Simulation summary

| Crystal | Space group | System | lab value | Method | Remark | Electron affinity [eV] |
|---|---|---|---|---|---|---|
| Ge3Si | P63mc | (10-10) surface, 10.2 Å film, hydrogen-capped | - | HSE06@PBE | - | 3.3 |
| rock-salt ScN | Fm-3m | (110) surface, 6.4 Å film | - | PBE | - | 2.5 |
| HfZrO$_{4}$ | - | slab model of the (010) surface, ~7 Å thick ({100} of the parent tetragonal lattice), outermost O replaced by Se | - | HSE06 | doubtful: the step to a band edge, which was taken from another method's bands, may not hold here | 4.1 |
| BaCaF$_{4}$ | R$\bar{3}$m, No. 166 | (11$\bar{2}$0) slab, 4.1 Å thick film | - | PBEsol | - | 1.0 |
| CdGeBr$_{6}$ | R3, No. 146 | isolated sheet, 3L | - | HSE06@PBE | doubtful | 5.2 |
| Cd2SSe | Pmc21 | (010) surface, 14.6 Å film | - | PBEsol | - | 4.6 |
| Cs2FI | R-3m | (11-20) surface, 9.6 Å film | - | PBEsol | - | 0.9 |
| Zn$_{2}$SSe | R3m, No. 160 | (11$\bar{2}$0) slab, 7.9 Å thick film | - | optB88-vdW | - | 4.1 |
| Cs$_{3}$HF$_{2}$ | Immm, No. 71 | (001) slab, 12.8 Å thick film | - | PBEsol+D3(BJ) | - | 0.7 |
| NaLaO$_{2}$ | R$\bar{3}$m, No. 166 | (11$\bar{2}$0) slab, 7.3 Å thick film | - | PBEsol | - | 1.3 |
| wurtzite SiGe | P6$_{3}$mc, No. 186 | (11$\bar{2}$0) slab, H-terminated 3.9 Å slab | - | HSE06@PBE | - | 2.2 |
| K$_{4}$HfCS$_{6}$ | Imm2, No. 44 | (010) slab, 5.7 Å thick film | - | PBEsol | - | 2.2 |
| Zn$_{3}$O$_{2}$S | Imm2, No. 44 | (100) slab, 5.2 Å thick film | - | HSE06@PBE | - | 3.9 |
| Cd$_{5}$HgSe$_{3}$Te$_{3}$ | Cm, No. 8 | (010) slab, 13.4 Å thick film | - | PBE | - | 4.4 |
| In$_{3}$PAsSb | Imm2, No. 44 | (010) slab, 8.7 Å thick film | - | PBEsol | - | 4.1 |
| orthorhombic SnSe | Pnma, No. 62 | isolated sheet, 2L | SnSe (orthorhombic (GeS-type, Pnma)): electron affinity 4.03 eV ((100) face, photoemission plus optical absorption) | LDA | - | 3.9 |
| wurtzite CdSe | P63mc | (10-10) surface, 11.2 Å film | CdSe (hexagonal, P63mc): electron affinity 4.95 eV | PBEsol+D3(BJ) | - | 4.5 |
| Sn2SiGe3 | Imm2 | (100) surface, 8.3 Å film, hydrogen-capped | - | PBE | - | 3.9 |
| InGaAlN$_{3}$ | P2$_{1}$, No. 4 | (001) slab, 9.8 Å thick film | - | r²SCAN | - | 4.3 |
| Ca$_{2}$NF | R$\bar{3}$m, No. 166 | (11$\bar{2}$0) slab, 3.5 Å thick film | - | PBE+D3 | - | 1.7 |
| 4H-SnSe2 | P63mc | sheet, 2 layers | SnSe2 (P-3m1): electron affinity 5.18 eV (n-type) | r2SCAN+D3(BJ) | - | 5.3 |
| ZrSnS4 | - | (110) film, about 8 Å thick ({100} on the underlying cubic axes), with Te for the outermost S | - | PBEsol | - | 5.3 |
| BN | Fmm2, No. 42 | isolated sheet, 2L | BN (cubic, F-43m): electron affinity -0.3 eV | HSE06@PBE | - | 1.1 |
| monoclinic Ga$_{2}$O$_{3}$ | - | (110) slab, 9.0 Å thick film | Ga2O3 (C2/m): electron affinity 4 eV | HSE06@PBE | - | 4.8 |
| MoSeTe | P$\bar{3}$m1, No. 164 | isolated sheet, number of layers: 1 | - | PBE+D3(BJ) | doubtful | 4.1 |
| In3P2As | Imm2 | (010) surface, 12.8 Å film | - | PBE | - | 4.3 |
| Ga$_{2}$Al$_{2}$P$_{3}$Cl$_{3}$ | C2, No. 5 | (100) slab, 20.5 Å thick film | - | vdW-DF-C09 | - | 4.3 |
| ZnSnSb$_{2}$ | - | slab model of the (110) surface, ~9 Å thick | - | r²SCAN | - | 4.5 |
| Sn$_{3}$S$_{2}$Se$_{4}$ | R3, No. 146 | isolated sheet, 2L | - | LDA | doubtful | 5.7 |
| rock-salt AlN | - | (110) slab, 22.9 Å thick film | AlN (phase not stated): electron affinity 1.9 eV (clean surface, approximate) | PBE0@PBE | - | 2.7 |
| hexagonal Li$_{3}$P | - | (11$\bar{2}$0) slab, 10.6 Å thick film | - | rev-vdW-DF2 | - | 3.4 |
| MgZnSe2 | - | (11-20) film, about 10 Å thick, with Te for the outermost Se | - | r²SCAN | - | 3.2 |